GGA-PBE run on Sn2Cu3Ni3 in Pmm2, shear strain of +3% between the [010] and [001] directions finished: mean distance to the nearest neighbour = 2.599 Å, shortest distance from Cu to its first shell of neighbours = 2.518 Å, longest distance from Cu to its first shell of neighbours = 2.953 Å
GGA-PBE run on alpha-sodium disulfide, (0001) biaxial strain, ε = +0.8% finished: mean electron mass = 0.38 m_e
rigid-ion Morse (force field) run on ordered Sn0.75Si0.25O2 in Cmmm finished: volume = 11.0 Å³/atom
GGA-PBE run on A-type Pr2O3 in P-3m1, -1% biaxial strain in the (10-10) plane finished: density of states within about 0.2 eV of the Fermi level = 1.811 states/eV per atom, spin polarisation near the Fermi level = 100 %, largest spin moment on one atom = 1.874 μB, energy relative to the unstrained cell = 1.294 meV/atom, mean in-plane stress, positive in tension = -1.358 GPa
GGA-PBEsol run on AlGa3Zn2O8 in R-3m, (0001) biaxial strain, ε = +1.5% finished: energy relative to the unstrained cell = 5.176 meV/atom, mean in-plane stress, positive in tension = 5.601 GPa
PBE+D3(BJ) run on Te (tellurium) in Pm-3m (remark: doubtful) finished: energy relative to the P3121 structure = 22.14 meV/atom
MS2 run on Ru2MoNb in P4/mmm, (100) biaxial strain, ε = +1.5% (remark: doubtful) finished: energy relative to the unstrained cell = 10.12 meV/atom
r²SCAN run on m-hafnium oxide, (001) biaxial strain, ε = -2.25% (remark: doubtful) finished: hole mass (harmonic mean over directions) = 3.229 m_e, energy relative to the unstrained cell = 16.83 meV/atom
Tersoff (force field) run on 4H-SiC in P63mc, -2% uniaxial strain along [11-20] finished: volume = 10.2 Å³/atom; vs experiment: unstrained SiC (R3m): volume = 10.34 Å³/atom (diffraction)
PET-MAD-S 1.6 (machine-learned potential) run on Zn2Hg3CdO6 in P3m1 finished: volume = 15.1 Å³/atom
GGA-PBE run on Cu4Nb5Si4 in I4/m, (001) biaxial strain, ε = +0.5% finished: density of states within about 0.4 eV of the Fermi level = 0.354 states/eV per atom, energy relative to the unstrained cell = 0.617 meV/atom, mean in-plane stress, positive in tension = 1.492 GPa
revTPSS run on BiMgNa in P4/nmm finished: volume = 29.0 Å³/atom